Calculated properties

| Compound | Symmetry | System | Functional | Remark | Result | experiment |
|---|---|---|---|---|---|---|
| BaCuGaP<sub>2</sub> | I-4m2, #119 | - | PBE | - | unit-cell edge length a 3.967 angstrom; c-axis lattice parameter 13.29 angstrom | - |
| SSeW | Cm, #8 | two-dimensional (2D) nanosheet, layer number N = 1 | PET-OMat-S+D3(BJ) (machine-learned potential) | - | energy of cleavage 0.6 J m-2 | - |
| ScNaCs2F6 | Fm-3m | - | HSE06 | - | calculated direct band gap 9.615 eV | - |
| zinc-blende InP(110) surface | - | 16.6 Å thick film | LDA | - | calculated direct band gap 0.842 eV | bulk InP (zincblende, F-43m): band gap = 1.42 eV |
| Ag | R-3m | (10-11) surface, 12.3 Å film | PBEsol | - | specific surface energy 1.0 J m-2 | Ag (Fm-3m): mean surface energy = 1.14 J/m² |
| CoNiSi<sub>2</sub>(010) surface | Pmn2<sub>1</sub>, #31 | 5.2 Å thick film | r2SCAN | doubtful: it includes the strain energy of another functional's geometry | specific surface energy 2.8 J m-2 | - |
| Cd<sub>3</sub>Hg<sub>2</sub>SeTe<sub>4</sub> | I-4m2, #119 | - | PET-OMAD-S+D3(BJ) (machine-learned potential) | - | compression modulus 47 GPa | - |
| Pb2HfTiO6 | I4/m | - | PBE | - | calculated E<sub>gap</sub> 2.2 eV | - |
| chalcopyrite As<sub>2</sub>MgSi | - | - | PBEsol | - | unit-cell edge length a 5.932 angstrom; c-axis lattice parameter 10.59 angstrom; D<sub>calc</sub> 3.603 g cm⁻³; average nearest-neighbor distance 2.421 angstrom; avg. distance from Mg to its 4 NNs 2.617 angstrom | a = 5.908, c = 10.6 Å |
| ordered GaS<sub>0.5</sub>Se<sub>0.5</sub> | P-6m2, #187 | - | r2SCAN+D3(BJ) | - | V/N 23 A^3/atom | - |
| B<sub>6</sub>La | Pm-3m, #221 | neutral boron self-interstitial, 28-atom supercell | LDA | - | near-Fermi-level density of states (DOS, window half-width ≈ 0.4 eV) 0.127 states/eV per atom | - |
| Si<sub>2</sub>TaTi | P-6m2, #187 | - | PBEsol | - | near-Fermi-level density of states (DOS, window half-width ≈ 0.4 eV) 0.497 states/eV per atom | - |
| AgCu<sub>2</sub>Ni | P4mm, #99 | - | EAM (force field) | doubtful: it relaxed to a cell whose proportions differ from the given one's by over 8%; without LO-TO splitting | ω<sub>max</sub>(Γ) 246 cm-1 | - |
| Cl<sub>2</sub>CrO<sub>2</sub>V | - | two-dimensional (2D) nanosheet | PBE | doubtful | work function 5.5 eV | - |
| Nb7W | Im-3m | - | PBEsol | - | D<sub>calc</sub> 10.07 g cm⁻³; average nearest-neighbor distance 2.816 angstrom; unit-cell edge length a 6.504 angstrom; avg. distance from Nb to its 8 NNs 2.816 angstrom; avg. distance from W to its 8 NNs 2.816 angstrom | - |
| ordered Hf<sub>0.25</sub>Zr<sub>0.75</sub>O<sub>2</sub> | I-42m, #121 | neutral oxygen vacancy (next to 1 Hf and 1 Zr), relative to the pure elements, supercell of 24 atoms | WC | doubtful: it includes the strain energy of another functional's geometry | defect formation energy 6.3 eV | - |